Simulation summary

B20 cobalt monosilicide by PBEsol => lattice constant a 4.386 Å [experiment: a = 4.444 Å (cubic chiral B20 (FeSi type), single crystal, 300 K, single-crystal X-ray diffraction)]
ordered W0.5Mo0.5O3 (P4cc, #103), niobium substitutional on tungsten (Nb_{W}), site fraction 1/4 by PBE => lattice constant a 5.349 Å, lattice constant c 8.184 Å, mean distance from the doped site to its 5 nearest neighbours 1.940 Å, change in volume per atom 3.162 %
MgPbO3 (R3c), Cu substituting for Mg, 1 in 8 by PBEsol => lattice constant a 5.408 Å, lattice constant c 14.34 Å, mean distance from the doped site to its 6 nearest neighbours 2.083 Å, change in volume per atom -0.108 %
ordered Ge1.5Si1.5N4 (P-6, #174), gallium substitutional on germanium (Ga_{Ge}), site fraction 1/6 by PBEsol => lattice constant a 7.860 Å, lattice constant c 2.995 Å, mean distance from the doped site to its 4 nearest neighbours 1.882 Å, change in volume per atom 0.888 %
titanium arsenide (P6_3/mmc, #194) by PBEsol => lattice constant a 3.601 Å, lattice constant c 11.97 Å [experiment: a = 3.64, c = 12.05 Å (B_i)]
TaNbO5 (P2/m, #10) by PBE => lattice constant a 5.756 Å, lattice constant b 3.601 Å, lattice constant c 12.06 Å, density 4.703 g/cm³, mean distance to the nearest neighbour 1.865 Å, β of the conventional cell 90.03 °
ordered NiHf0.5Ti0.5O3 (R3, #146), gold substitutional on nickel (Au_{Ni}) (site 1 of 2), site fraction 1/8 by PBEsol => lattice constant a 5.161 Å, lattice constant c 13.72 Å, mean distance from the doped site to its 6 nearest neighbours 2.246 Å, change in volume per atom 2.246 %
α-PbO2-type GeO2 (Pbcn) by PBEsol => lattice constant a 4.326 Å, lattice constant b 5.346 Å, lattice constant c 4.792 Å, density 6.271 g/cm³, mean distance to the nearest neighbour 1.875 Å, shortest distance between two atoms 1.875 Å [experiment: GeO2 (phase not stated): density 4.28 g/cm³]
Sn3PtS7Se (R3m) by r2SCAN => lattice constant a 7.435 Å, lattice constant c 17.65 Å
4H-germanium by PBE => lattice constant a 4.072 Å, lattice constant c 13.34 Å [experiment: a = 3.99, c = 13.107 Å (4-layer polytype, powder X-ray diffraction refinement)]
ordered Mg0.5Cd0.5S (P3m1, #156) by PBE => lattice constant a 4.123 Å, lattice constant c 6.674 Å
Au2CdHfSn2 (R3m, #160) by PBE => lattice constant a 4.599 Å, lattice constant c 23.21 Å, density 10.81 g/cm³, mean distance to the nearest neighbour 2.819 Å, shortest distance between two atoms 2.785 Å
ordered W0.5Mo0.5Se2 (Pmmn, #59), bismuth substitutional on selenium (Bi_{Se}) (next to 2 Mo and 1 W), x_Bi = 6.25% by r2SCAN+D3(BJ) => lattice constant a 3.307 Å, lattice constant b 13.29 Å, lattice constant c 5.727 Å, mean distance from the doped site to its 3 nearest neighbours 2.858 Å, change in volume per atom 2.276 %
zinc-blende AlAs (F-43m) by PBE => lattice constant a 5.729 Å [experiment: a = 5.66 Å (zincblende, 291 K)]
Mo3ReS8 (Pmm2, #25), chlorine substitutional on sulfur (Cl_{S}) (site 1 of 4), site fraction 1/16 by PBE+D3(BJ) => lattice constant a 3.138 Å, lattice constant b 12.33 Å, lattice constant c 5.434 Å, mean distance from the doped site to its 3 nearest neighbours 2.668 Å, change in volume per atom 2.127 %
YInV2O8 (I-4, #82) by r2SCAN => lattice constant a 4.974 Å, lattice constant c 11.07 Å